Simulation summary

DFT-PBEsol predicts that Ag3AuLa3 [Imm2, no. 44] has a formation energy of -0.36 eV/atom.
PET-OMAD-S (machine-learned potential) predicts that Y2SSeH2 [P-3m1] (remark: without LO-TO splitting) has an ω_max(Γ) of 1162 cm^-1.
DFT-HSE06 predicts that Ge_{O} (next to 2 Sn) in pyrochlore lanthanum stannate (1 in 28) has a unit-cell edge length a of 10.84 angstrom, an average bond length at the dopant site (2 nearest neighbors) of 2.423 angstrom and a volume change per atom of 3.989 %.
DFT-HSE06 predicts that B on the Zn site in Ba2 O3 Zn1 [#15] (1-in-4 replacement) (remark: doubtful: a hybrid seldom loses a moment, so this one has probably kept a false state from its start) has a calculated largest gap near E_F of 3.845 eV, a calculated energy separation between the highest filled and lowest empty states of 0.000 eV, a total spin moment per cell of 0.000 μ_B and a largest atomic spin magnetic moment of 0.000 μ_B.
DFT (LDA) gives Ti5Mo3C2N2 [C2] a near-Fermi-level density of states (DOS, window half-width ≈ 0.4 eV) of 0.642 states/eV per atom.
r2SCAN+D3(BJ) gives tin ditelluride [P42/nmc, no. 137] a Hill-averaged shear modulus G_H of 9.50 GPa, a polycrystalline Young's modulus (Hill) of 25.21 GPa, an elastic modulus C11 of 63.34 GPa, an elastic modulus C12 of 9.58 GPa, an elastic modulus C13 of 16.75 GPa and an elastic modulus C33 of 24.10 GPa.
AM05 gives H substituting for N in θ-TaN [P-6m2] (5.56% H) a near-Fermi-level density of states (DOS, window half-width ≈ 0.4 eV) of 0.227 states/eV per atom.
SCAN+rVV10 gives Ca_{Sr} in strontium yttrate [Cmcm, no. 63] (1 in 4) a calculated largest gap near E_F of 3.647 eV and a calculated energy separation between the highest filled and lowest empty states of 3.647 eV. Experiment gives undoped SrY2O4 (Pnma) a band gap of 6.1 eV (vacuum-ultraviolet reflectance).
DFT-HSE06 predicts that neutral La_{Zr} in Ir2Zr2La [I4/mmm, no. 139] (25-atom cell) has a near-Fermi-level density of states (DOS, window half-width ≈ 0.4 eV) of 0.640 states/eV per atom.
PBEsol+D3(BJ) predicts that Ga_{Zn} in ZnLiCl3 [Cmc21, no. 36] (1 in 6) has a total spin moment per cell of 1 μ_B and a largest atomic spin magnetic moment of 0.408 μ_B.
AM05 gives MgCoCuO4 [Imma] a largest atomic spin magnetic moment of 0.643 μ_B.
DFT-HSE06 predicts that Pt6TeSe5 [R32] (remark: doubtful: it includes the strain energy of another functional's geometry) has an alloy formation enthalpy from the P63/mmc parent compounds PtTe and PtSe of -6.063 meV atom⁻¹.
DFT (LDA) gives the (010) surface of SrS3 [Aea2] (16.1 Å film) an E_vac − E_VBM of 5.08 eV.
DFT-r2SCAN predicts that a (100)-oriented surface of Ni8PtCo2 [C2/m, no. 12] (12.3 Å film) has a mean nearest-neighbour distance of 2.417 angstrom, a vertical distance between the film's topmost and bottommost nuclei of 11.56 angstrom and a minimum atomic pair distance r_min of 2.348 angstrom.
DFT-PBEsol gives Ca_{In} in indium monoantimonide [P3m1, no. 156] (1 in 18) a calculated energy separation between the highest filled and lowest empty states of 0.000 eV.
DFT-r2SCAN gives neutral Mo_{Se} (next to 3 Mo) in Mo3WS4Se4 [Pmm2, no. 25] (24-atom cell) a total spin moment per cell of 2 μ_B and a largest atomic spin magnetic moment of 1.958 μ_B.
v2-sregTM predicts that SrRh2Ga2 [Cmme] has a near-Fermi-level density of states (DOS, window half-width ≈ 0.4 eV) of 0.410 states/eV per atom.
r2SCAN+SOC predicts that a neutral Zn-on-Ge antisite in BaAuZn2Ge [I4mm] (25-atom cell, from the pure elements) (remark: doubtful: it includes the strain energy of another functional's geometry) has an E_f of 0.68 eV.
rVV10 predicts that a nanosheet of silicon monophosphide [R-3m, no. 166] (3 layers) has an E_vac − E_VBM of 5.26 eV.
mBEEF gives neutral Va_{Au} in InAuRh2 [P4/mmm, no. 123] (32-atom cell, from the pure elements) (remark: doubtful: it includes the strain energy of another functional's geometry) an E_f of 1.80 eV.
DFT-HSE06 gives a (11-20)-oriented surface of NiAs-type scandium monotelluride [P63/mmc, no. 194] (14.1 Å film) a calculated energy gap of 0.00 eV.
DFT-r2SCAN gives a (001) film of SrZn (about 12 Å thick, with Cd for the outermost Zn) a WF of 2.89 eV.
DFT-r2SCAN predicts that SnAuAs [C2, no. 5] has a formation energy of -0.10 eV/atom.
optB86b-vdW gives a nanosheet of Y2CI2 [P-3m1, no. 164] (1 layer) an electron affinity (EA) of 4.73 eV.